* CoGa<sub>2</sub> (space group P4/mmm), under biaxial strain of +1% in the (110) plane: r²SCAN+rVV10 volume 15 Å³ per atom
* ScNbW4 (space group F-43m): DFT-LDA volume 17 Å³ per atom
* GeNiZn (space group Imma): DFT (r2SCAN) volume 15 Å³ per atom
* K2ZnGeO4 (space group I-4): BLYP+U volume 16 Å³ per atom
* Ba<sub>6</sub>MoO<sub>12</sub>W (space group R-3): DFT (PBEsol) volume 18 Å³ per atom
* Ag<sub>2</sub>GaSn (space group P4/mmm): SCAN+rVV10 volume 19 Å³ per atom
* ordered Si<sub>0.5</sub>Sn<sub>0.5</sub> (space group Pmma), at a pressure of 8 GPa: GFN1-xTB (tight binding) volume 25 Å³ per atom
* H<sub>2</sub>Li<sub>2</sub>OS (space group Pmn2<sub>1</sub>): DFT (PBEsol) volume 11 Å³ per atom
* ordered Zr<sub>0.25</sub>Ti<sub>0.75</sub>Te<sub>2</sub> (space group R-3m): DFT-LDA volume 27 Å³ per atom
* Ag<sub>2</sub>K<sub>3</sub>RbSb<sub>2</sub> (space group Pm): DFT (r2SCAN) volume 35 Å³ per atom
* YAlGe (space group P-6m2): DFT-LDA volume 20 Å³ per atom [experimental value: YAlGe (Cmcm): volume = 20.31 Å³/atom (diffraction)]
* AlMo<sub>3</sub>Nb<sub>3</sub>Ni (space group Pmm2): PET-OMat-S (machine-learned potential) volume 16 Å³ per atom
* PbBi2TiO6 (space group R3): MACE-MPA-0 (machine-learned potential) volume 16 Å³ per atom
* Sr2ThAg2S5 (space group C2/m): rev-vdW-DF2 volume 24 Å³ per atom
* AlHfSi (space group Fdd2): PET-OMAD-S (machine-learned potential) volume 17 Å³ per atom
* Al<sub>2</sub>Ga<sub>2</sub>Sb<sub>2</sub>SnTe (space group C2): PET-OMAD-S (machine-learned potential) volume 29 Å³ per atom
* Ge<sub>4</sub>MoNi<sub>2</sub>Zr (space group P4mm): DFT (PBEsol) volume 15 Å³ per atom
* CNV<sub>2</sub>W<sub>2</sub> (space group I-4m2): SevenNet-l3i5 (machine-learned potential) volume 12 Å³ per atom
* ZnTe (space group F-43m), +1.5% uniaxial strain along [111]: DFT (r2SCAN) volume 29 Å³ per atom [experimental value: unstrained ZnTe (F-43m): volume = 28.08 Å³/atom (diffraction)]
* S<sub>2</sub>ScTl (space group R-3m): DFT (r2SCAN) volume 23 Å³ per atom
* Hg<sub>2</sub>Rb<sub>2</sub>SnTe<sub>4</sub> (space group C2/m): DFT-LDA volume 33 Å³ per atom
* orthorhombic BCr: DFT-LDA volume 8 Å³ per atom [experimental value: volume = 8.50 Å³/atom (diffraction)]
* Nb6Pt3Cu2Ni (space group C2/m): PET-OMat-S (machine-learned potential) volume 16 Å³ per atom
* AlCaCu (space group I4/mmm): PET-OMat-S (machine-learned potential) volume 22 Å³ per atom